Computed values

| formula | symmetry | system | method | remark | result | measured |
|---|---|---|---|---|---|---|
| chalcopyrite CdSnAs2 | I-42d | +3% biaxial strain in the (001) plane, other dimensions held | hybrid DFT (HSE06) | - | strain energy per atom 17.02 meV per atom; ⟨σ∥⟩ (tension positive) 2.983 GPa | - |
| niobium (Nb) | Im-3m | biaxially strained by +0.8% in the (110) plane | DFT (r2SCAN) | - | ρ 8.532 g/cm3; average distance from each atom to its closest neighbor 2.846 Å; shortest Nb–neighbor distance in the first coordination shell 2.846 Å; longest Nb–X distance (X = first-shell neighbor) 2.882 Å; out-of-plane strain normal to (110) -1.096 % | unstrained Nb (bcc, Im-3m): density 8.6 g/cm³ (293 K) |
| Cd5Hg3Se6Te2 | R3m | - | PET-MAD-S 1.6 (machine-learned potential) | - | lowest zone-centre optic mode frequency (negative when imaginary) 13.13 cm-1 | - |
| Al8 Co2 Ni2 Ru1 W3 | Fmmm | - | DFT-PBEsol | - | bulk modulus B0 188 GPa | - |
| C8H8BrNSe2 | P21 | - | DFT (r2SCAN) | doubtful | directionally averaged hole effective mass (harmonic mean) 4.550 m0 | - |
| γ-molybdenum monocarbide | P-6m2 | +2% axial strain along [1-100] at fixed cross-section | MACE-MPA-0 (machine-learned potential) | - | strain energy per atom 6.687 meV per atom; tension-positive uniaxial stress 10.33 GPa | - |
| Cr3S4 | R-3 | at 8 GPa | mBEEF | - | volume per atom 14.8 Å³/atom | Cr3S4 (C2/m) at ambient pressure: volume 15.71 Å³/atom (diffraction) |
| Co1 Cs1 S2 | Immm | biaxially strained by -0.75% in the (100) plane | DFT (r2SCAN) | - | net magnetic moment μ 0.92 μB/atom | - |
| Al1 La1 Se2 | Cm | pressure: 1.5 GPa | AM05 | doubtful | calculated Eg^dir 0.471 eV | - |
| Co3 In1 Sc2 | P6_3/mmc | - | DFT-PBEsol | - | ΔEf -0.28 eV per atom | - |
| kotulskite (PdTe) | P63/mmc | - | hybrid DFT (HSE06) | - | electronic density of states near the Fermi level (within about 0.2 eV) 0.389 states/eV per atom; mean magnitude of the group velocity on the Fermi surface 7.380 10⁵ m/s | - |
| VCu8 | I4/mmm | +4.5% uniaxial strain along [001] | SevenNet-0 (machine-learned potential) | not the ground state | volume per atom 12.1 Å³/atom | - |